m-zirconia
functional: MACE-MPA-0 (machine-learned potential)
mean atomic volume: 12.3 Å^3/atom
observed: volume 11.74 Å³/atom (diffraction)

Ge1 Si5 (C2/m, No. 12)
functional: GFN1-xTB (tight binding)
mean atomic volume: 22.3 Å^3/atom

Ge3 S2 Se1 Sn3 Te3 (Cm, No. 8)
functional: PBEsol
mean atomic volume: 25.5 Å^3/atom

sodium bismuth sulfide (NaBiS2) (R-3m, No. 166)
functional: LDA
mean atomic volume: 22.8 Å^3/atom

gallium tantalate (GaTaO4) (Cmc21, No. 36)
functional: SevenNet-0 (machine-learned potential)
mean atomic volume: 13.0 Å^3/atom

Al1 In2 N4 Sc1 (P2/m, No. 10)
functional: MACE-MPA-0 (machine-learned potential)
mean atomic volume: 11.5 Å^3/atom

Co2 Ni4 P3 (Amm2, No. 38)
functional: PET-OMat-S (machine-learned potential)
mean atomic volume: 10.9 Å^3/atom

La1 Lu1 Na2 S4 (C2/m, No. 12)
functional: PET-OMat-S+D3(BJ) (machine-learned potential)
mean atomic volume: 22.7 Å^3/atom

Ni1 Ru1 Si4 (P4/mmm, No. 123)
functional: SevenNet-0 (machine-learned potential)
mean atomic volume: 14.3 Å^3/atom

Ge2 Hf1 Si2 Ti1 (C2, No. 5)
functional: PET-MAD-S 1.6 (machine-learned potential)
mean atomic volume: 15.9 Å^3/atom

C (Fd-3m)
functional: r²SCAN
mean atomic volume: 5.6 Å^3/atom
observed: volume 5.67 Å³/atom (293 K, diffraction)

zirconium titanate (ZrTiO4) (I41md, No. 109)
functional: PET-OMat-S+D3(BJ) (machine-learned potential)
mean atomic volume: 11.7 Å^3/atom

CdAs (Pbca)
functional: PBEsol
mean atomic volume: 23.4 Å^3/atom

AlGa3As4 (P-4m2)
functional: LDA
mean atomic volume: 22.2 Å^3/atom

Al2 B3 Ga1 In2 P8 (Pm, No. 6)
functional: PBEsol
mean atomic volume: 17.7 Å^3/atom

Si2GeN4 (Fd-3m)
functional: r²SCAN
mean atomic volume: 8.8 Å^3/atom

InScZnO4 (R3m)
functional: MACE-MPA-0 (machine-learned potential)
mean atomic volume: 13.1 Å^3/atom

Cd2 Se3 Zn1 (I-4m2, No. 119)
functional: PET-OMAD-S (machine-learned potential)
mean atomic volume: 26.1 Å^3/atom

ThPt2Si2 (P4/nmm)
functional: r²SCAN
mean atomic volume: 17.9 Å^3/atom

C1 Ge3 (P-4m2, No. 115)
functional: PBEsol
mean atomic volume: 16.9 Å^3/atom

Co1 O2 Sr1 (P3121, No. 152)
functional: PET-OMat-S (machine-learned potential)
mean atomic volume: 15.7 Å^3/atom

FeCo3 (Pm-3m)
functional: PBEsol
mean atomic volume: 10.6 Å^3/atom

Al4 Co2 Ni1 Pt1 (P4/mmm, No. 123)
functional: SevenNet-l3i5 (machine-learned potential)
mean atomic volume: 12.5 Å^3/atom

Al1 Ga1 N10 Sc8 (P-1, No. 2)
functional: SevenNet-0 (machine-learned potential)
mean atomic volume: 11.0 Å^3/atom